Calculated properties

HSE06 hybrid DFT predicts that LiNiH3 [Pm-3m] has a volume of 7 Å³ per atom. OFR2 gives monoclinic Sc2TaC2 [#15] a volume of 14 Å³ per atom. PET-MAD-S 1.6+D3(BJ) (machine-learned potential) gives B4N3P [Pm] a volume of 7 Å³ per atom. DFT (PBEsol) gives tetragonal ordered Zn0.4Mg0.6Te [#119] a volume of 31 Å³ per atom. PET-MAD-S 1.6 (machine-learned potential) gives NaCuSe [Cmcm] (at 8 GPa) a volume of 18 Å³ per atom. In experiments on NaCuSe (P4/nmm) at ambient pressure, the volume is 19.11 Å³/atom (diffraction). HSE06 hybrid DFT gives monoclinic molybdenum tetraphosphide (MoP4) [#15] a volume of 16 Å³ per atom. SevenNet-0 (machine-learned potential) predicts that hexagonal Hf6PtAl2 [#189] ((11-20)-plane biaxial strain: -1%) has a volume of 20 Å³ per atom. MACE-MPA-0 (machine-learned potential) gives tetragonal TaRhCoZn [#119] (5 GPa) a volume of 14 Å³ per atom. DFT (PBEsol) predicts that VPd3 [Pm-3m] (+0.8% biaxial strain in the (111) plane) (remark: not the ground state) has a volume of 14 Å³ per atom. Experimentally, unstrained VPd3 (I4/mmm) has a volume of 14.34 Å³/atom (diffraction). rMS-RPBEl gives A15 Ta3Au [Pm-3n] a volume of 17 Å³ per atom. In experiments on Ta3Au (Pm-3n), the volume is 17.78 Å³/atom (diffraction). SevenNet-l3i5 (machine-learned potential) gives hexagonal In2Sb [#194] a volume of 28 Å³ per atom. HSE06 hybrid DFT predicts that PdCd2 [P-3m1] has a volume of 19 Å³ per atom. rev-vdW-DF2 predicts that rhombohedral Ru3Mo3Al2 [#155] has a volume of 15 Å³ per atom. DFT (PBEsol) predicts that tetragonal ordered Ta4Al0.5Ga0.5Ge [#89] has a volume of 17 Å³ per atom. DFT (PBEsol) gives tetragonal Mn4Al3Ge [#123] a volume of 12 Å³ per atom. PET-OMat-S (machine-learned potential) predicts that trigonal Sn3Te2Se [#164] has a volume of 31 Å³ per atom. r2SCAN meta-GGA gives ilmenite-type zinc metatitanate [#148] ((0001)-plane biaxial strain: +1.2%) a volume of 10 Å³ per atom. HISS predicts that tetragonal Ti3Cu4 [#139] has a volume of 14 Å³ per atom. Measurements on Ti3Cu4 (I4/mmm) find a volume of 13.86 Å³/atom (diffraction). DFT (PBEsol) predicts that tetragonal LaCuRhGe2 [#119] has a volume of 18 Å³ per atom. DFT (PBEsol) gives trigonal GaBAs2 [#156] a volume of 18 Å³ per atom. r2SCAN-L gives tetragonal ordered Ge0.5Si0.5NbSb [#115] a volume of 19 Å³ per atom. HSE06 hybrid DFT gives tetragonal BaLuIn2 [#123] a volume of 31 Å³ per atom. r2SCAN meta-GGA gives trigonal Ba2MgAu [#156] a volume of 44 Å³ per atom. DFT (PBEsol) gives CaPdF6 [Fm-3m] (+2% biaxial strain in the (111) plane) a volume of 18 Å³ per atom. As measured, unstrained CaPdF6 (R-3) has a volume of 14.18 Å³/atom (diffraction). r2SCAN meta-GGA gives tetragonal ordered Ga0.75Al0.25P [#115] a volume of 20 Å³ per atom. HSE12s gives yttrium hypocarbide electride [#166] ((0001)-plane biaxial strain: +1.6%) a volume of 24 Å³ per atom. Measurements on unstrained Y2C (R-3m) find a volume of 22.71 Å³/atom (diffraction). HSE06 hybrid DFT gives Cu2ZrP2 [P-3m1] (+4.5% uniaxial strain along [0001]) a volume of 16 Å³ per atom. MACE-MPA-0 (machine-learned potential) predicts that tetragonal MgB2GeN4 [#121] ([100] axis strained uniaxially by -2.4%) has a volume of 9 Å³ per atom. MEAM (force field) gives 8H-carborundum [#186] (2 GPa) a volume of 10 Å³ per atom. In the lab, SiC (8-layer polytype, P63mc) at ambient pressure shows a volume of 10.34 Å³/atom (diffraction). r2SCAN+D4 predicts that cubic Mg4P6Sb12S [#217] has a volume of 32 Å³ per atom. DFT (PBEsol) gives rhombohedral Ba4N2FCl [#166] a volume of 24 Å³ per atom. SevenNet-0 (machine-learned potential) gives orthorhombic CrRe3Fe2Al2 [#69] (remark: doubtful: it relaxed to a cell whose proportions differ from the given one's by over 8%) a volume of 13 Å³ per atom.